Computed values

r2SCAN gives CaFe2Cr3O8 [R-3m] a calculated bandgap of 0.0 eV.

GW (G0W0 from r2SCAN) gives Sr2PH [R-3m] a calculated bandgap of 2.5 eV.

r2SCAN gives VSO4 [Cmcm] a calculated bandgap of 2.5 eV.

r2SCAN+U gives Sr3CoPdO5 [C222_1] a volumetric mass density of 5.40 g/cm3 and a decomposition energy (negative if stable) of 110 meV atom⁻¹.

r2SCAN+U predicts that LiMg2FeO4 [I4/mmm] has a bulk modulus B_0 of 160 GPa.

r2SCAN gives Cu2FeTiS4 [P-4m2] a formation energy from the elements of -0.7 eV atom⁻¹.

PBE gives ScRe2 [P63/mmc] a volumetric mass density of 13.31 g/cm3, a decomposition energy (negative if stable) of -160 meV atom⁻¹, an E_coh of 6.94 eV atom⁻¹ and a DOS at the Fermi level of 0.75 per eV per atom.

PBE predicts that AgPbF8 [C2/m] has a volumetric mass density of 4.52 g/cm3, a decomposition energy (negative if stable) of 36 meV atom⁻¹ and an E_coh of 2.76 eV atom⁻¹.

r2SCAN predicts that Co2NiPd [P42/mmc] has a volumetric mass density of 9.84 g/cm3, an E_coh of 4.51 eV atom⁻¹ and a DOS at the Fermi level of 0.739 per eV per atom.

HSE06 predicts that monoclinic cesium tin trichloride [P2_1/c] has a calculated bandgap of 3.6 eV. Measurements on it find an optical gap of 3.33 eV (at room temperature, by UV-visible absorption spectroscopy, on a powder).

r2SCAN+rVV10 predicts that CsLaTa2O7 [P4/mmm] has a total magnetic moment per atom of 0.0 μ_B/atom.

PBE gives Cs2CdTe2 [Ibam] (ISPIN = 1) a volumetric mass density of 4.42 g/cm3 and an E_coh of 2.32 eV atom⁻¹.

r2SCAN gives AgSbI2F6 [P2/m] a total magnetic moment per atom of 0.0 μ_B/atom.

r2SCAN+U+rVV10 gives NiMn(OH)6 [P1] a formation energy from the elements of -1.3 eV atom⁻¹.

PBE predicts that Eu2SiO4 [P21] has a volumetric mass density of 6.08 g/cm3 and an E_coh of 5.87 eV atom⁻¹. Experimentally, Eu2SiO4 (monoclinic, P21/c) has a density of 6.67 g/cm³ (single crystal, 293 K).

r2SCAN predicts that Mn3Al2Si4 [C222] (ISPIN = 1) has a volume of 12 A^3/atom.

r2SCAN+rVV10 predicts that Tl2HgSiTe4 [I-42m] has a volumetric mass density of 7.58 g/cm3 and an E_coh of 2.79 eV atom⁻¹. In the lab, it shows a density of 7.687 g/cm³ (tetragonal, X-ray density).

r2SCAN+rVV10 predicts that BaGe3P2S4 [P1] has a volume of 23 A^3/atom.

r2SCAN+U gives Cu2NiF6 [P2_1/c] a total magnetic moment per atom of 0.0 μ_B/atom.

HSEsol gives Cs2MgBr4 [P21/c] a calculated bandgap of 5.4 eV.

HSE06 predicts that NaAlS2 [Pna21] has a calculated E_g^dir of 4.91 eV.

r2SCAN+rVV10 predicts that VTcI6 [P4_2/m] has a spin polarisation of the current along its most favourable direction of 0.0 %, a largest altermagnetic splitting between spin-up and spin-down bands of 0.00 eV, a mean altermagnetic spin-splitting energy ⟨ΔE⟩ of 0.000 eV and an energy of the lowest non-altermagnetic order relative to the lowest altermagnetic order of -3.8 meV per magnetic atom.

r2SCAN+rVV10 predicts that InTe2 [P-3m1] has a total magnetic moment per atom of 0.0 μ_B/atom.

r2SCAN+U predicts that CoReO4 [Cmmm] has a calculated bandgap of 0.4 eV.